Computed values

Compound; Symmetry; Theory; Remark; Volume [Å³/atom]; experimental value
VW2CN2; P-6m2; r²SCAN; -; 9.7; -
tetragonal Ta3Ru; P4/mmm; LAK; -; 17.6; -
Zn2In2S5; R3m; PET-OMAD-S+D3(BJ) (machine-learned potential); -; 20.9; volume 22.00 Å³/atom (diffraction)
bcc elemental silver; -; LDA; -; 16.1; Ag (Fm-3m): volume 17.06 Å³/atom (diffraction)
trigonal InSiCN; P3m1; GGA-PBEsol; -; 12.5; -
La4PtSeS2; Imma; r²SCAN; -; 27.1; -
ZrPdGe; Pnma; GAM; -; 17.3; -
rhombohedral Cd4ZnS4Se; R3m; HSE; -; 25.0; -
NaRuF6; C2; SevenNet-0 (machine-learned potential); -; 15.6; -
Hg2SiS4; I-42m; HSE; -; 25.0; -
tetragonal Ta3RhPt2; P4/mmm; HSE; -; 15.9; -
orthorhombic Ba4PBr5; Immm; HSE; -; 40.2; -
Heusler FeCo2Ga; -; MACE-MPA-0 (machine-learned potential); -; 11.8; volume 11.80 Å³/atom (diffraction)
cubic YMn3Ga4O12; Im-3; SevenNet-0 (machine-learned potential); not the ground state; 10.4; -
tetragonal CdZnSi2As4; I-4; LDA; -; 22.3; -
CaNbIr2Al; F222; GGA-PBEsol; -; 18.9; -
monoclinic Sc2BiSe; C2/m; PET-MAD-S 1.6 (machine-learned potential); -; 23.5; -
Ti4RhPd; P4/mmm; r²SCAN; -; 15.6; -
orthorhombic Cs2LiSb; Cmcm; HSE; -; 44.0; -
orthorhombic Li5Sc3; Cmmm; r²SCAN; -; 21.5; -
orthorhombic MgHfTiAg; Cmm2; r²SCAN; -; 19.3; -
Zr4Au4AlGa3; P-43m; r2SCAN+D3(BJ)-ATM; -; 20.4; -
Nb4Mo3Ru; Pmmm; PET-OMAD-S (machine-learned potential); -; 16.1; -
monoclinic ZrSn3S8; Cm; PET-MAD-S 1.6+D3(BJ) (machine-learned potential); -; 23.0; -